| formula | space group | case | measured | theory | remark | result |
|---|---|---|---|---|---|---|
| MgSiSb2 | R-3m | - | - | PET-MAD-S 1.6 (machine-learned potential) | - | volume 23.9 Å³/atom |
| GeSi2N4 | Pm | -0.8% uniaxial strain along [100] | - | PET-MAD-S 1.6 (machine-learned potential) | - | volume 11.0 Å³/atom |
| B3P2As | Imm2 | - | - | PBEsol+D3(BJ) | - | calculated smallest direct gap 1.717 eV |
| rhombohedral AlInPSb | R3m, rhombohedral | - | - | RPBE+D3 | - | density of states within about 0.2 eV of the Fermi level 0.063 states/eV per atom |
| YPt2AlP | P4/nmm | - | - | PBEsol | doubtful: the cell is unstable against strain in DFT | elastic constant C11 81.16 GPa; elastic constant C12 205.5 GPa; elastic constant C13 138.3 GPa; elastic constant C33 196.7 GPa; elastic constant C44 26.17 GPa |
| tetragonal WGe2 (tungsten digermanide) | I4/mmm, tetragonal | at 3 GPa | - | PBEsol | without LO-TO splitting | top optical phonon 275 cm-1 |
| monoclinic W2ZnCdO8 | P2, monoclinic | +1% uniaxial strain parallel to [010] | - | PBEsol | - | mean electron mass 1.75 m_e |
| orthorhombic Nb2TaK3O9 | Cmmm, orthorhombic | -1% uniaxial strain parallel to [010] | - | PBEsol | - | calculated band gap 1.65 eV |
| orthorhombic Cd3MgS2Se2 | Amm2, orthorhombic | - | - | revPBE | doubtful: it includes the strain energy of another functional's geometry | energy of formation -0.77 eV/atom |
| hydrogen bromide phase III | Cmc2_1, orthorhombic | - | volume = 23.36 Å³/atom (diffraction) | MACE-MPA-0+D3(BJ) (machine-learned potential) | doubtful: it relaxed to a cell whose proportions differ from the given one's by over 8% | volume 23.8 Å³/atom |
| LiCuCl2 | R-3m | at 9 GPa | - | r²SCAN | - | change in volume -12.92 % |
| PbTiO3 | Pm-3m | at 5 GPa | PbTiO3 (P4mm) at ambient pressure: volume = 12.63 Å³/atom (diffraction) | r²SCAN | - | volume 11.8 Å³/atom |
| orthorhombic Mo2TaSi6 | C222, orthorhombic | - | - | optB88-vdW | - | density of states within about 0.2 eV of the Fermi level 0.304 states/eV per atom |
| MoW2S3Se3 | - | sheet | - | PBE | - | lattice constant a 3.251 Å; lattice constant b 16.86 Å; mean distance to the nearest neighbour 2.456 Å; height between the outermost atoms 3.484 Å |
| Mn2IrCu | C2/m | - | - | PBE | - | largest spin moment on one atom 2.603 μB |
| tetragonal WRuHfN3 | I4mm, tetragonal | - | - | LDA | - | density of states within about 0.2 eV of the Fermi level 0.531 states/eV per atom |
| ZrWN2 | P-6m2 | at 7.5 GPa | - | PET-OMat-S (machine-learned potential) | - | volume 10.8 Å³/atom |
| orthorhombic Ti2ZrSr3O9 | Cmmm, orthorhombic | (001) in-plane biaxial strain of -1.5% | - | r²SCAN | doubtful | hole mass (harmonic mean over directions) 1.265 m_e |
| coesite (silica) | - | (001) in-plane biaxial strain of -1.5% | - | MACE-MPA-0 (machine-learned potential) | - | energy relative to the unstrained cell 3.605 meV/atom; mean in-plane stress, positive in tension -3.296 GPa |
| orthorhombic NbV2TiO8 | Cmmm, orthorhombic | - | - | SCAN | doubtful: it includes the strain energy of another functional's geometry | energy of formation -2.89 eV/atom |
| monoclinic ZrHfCN | P2_1/m, monoclinic | [100]–[010] shear strain: +1.12% | - | MACE-MPA-0 (machine-learned potential) | - | energy relative to the unstrained cell 0.850 meV/atom; shear stress 1.981 GPa |
| γ-lithium thiophosphate | - | - | - | PBEsol | - | calculated smallest direct gap 2.684 eV |
| rhombohedral Fe6GeAs | R-3m, rhombohedral | - | - | PBE | - | density of states within about 0.2 eV of the Fermi level 0.756 states/eV per atom; spin polarisation near the Fermi level -4.77 %; largest spin moment on one atom 2.583 μB |
| tetragonal Hf2BiKO6 | P4/mmm, tetragonal | - | - | PBEsol | - | mean electron mass 0.44 m_e |
| monoclinic Mo4Se3S5 | Cm, monoclinic | -3.6% biaxial strain parallel to (100), zero out-of-plane strain | - | LDA | - | hole mass (harmonic mean over directions) 1.044 m_e |
| monoclinic TaWS4 | P2_1/m, monoclinic | at 6 GPa | - | PBE+D3(BJ) | - | density of states within about 0.4 eV of the Fermi level 0.325 states/eV per atom |
| rhombohedral BeK4PAs | R3m, rhombohedral | [1-100]–[0001] shear strain: +2.25% | - | PET-MAD-S 1.6 (machine-learned potential) | - | energy relative to the unstrained cell 0.251 meV/atom; shear stress 0.108 GPa |
| orthorhombic Zn4SSe2Te | Pmm2, orthorhombic | +1% uniaxial strain parallel to [100] | - | PBEsol | - | longest distance from Zn to its first shell of neighbours 2.581 Å; mean transverse strain -0.314 % |
| BaCaHf2O6 | P4/mmm | on the lattice of BaPbHf2O6 | - | MS2 | doubtful | hole mass (harmonic mean over directions) 1.252 m_e |
| orthorhombic GaIn2P3 | Imm2, orthorhombic | - | - | PET-OMat-S (machine-learned potential) | - | energy of formation -0.28 eV/atom |
| tetragonal PrLa3O4Cl4 | I4mm, tetragonal | - | - | PBE | - | net moment 0.17 μB/atom |
| RuMn3O8 | Pm | +0.8% uniaxial strain along [100] | - | PBE | not the ground state; doubtful | longest distance from Ru to its first shell of neighbours 2.015 Å; mean transverse strain -0.271 % |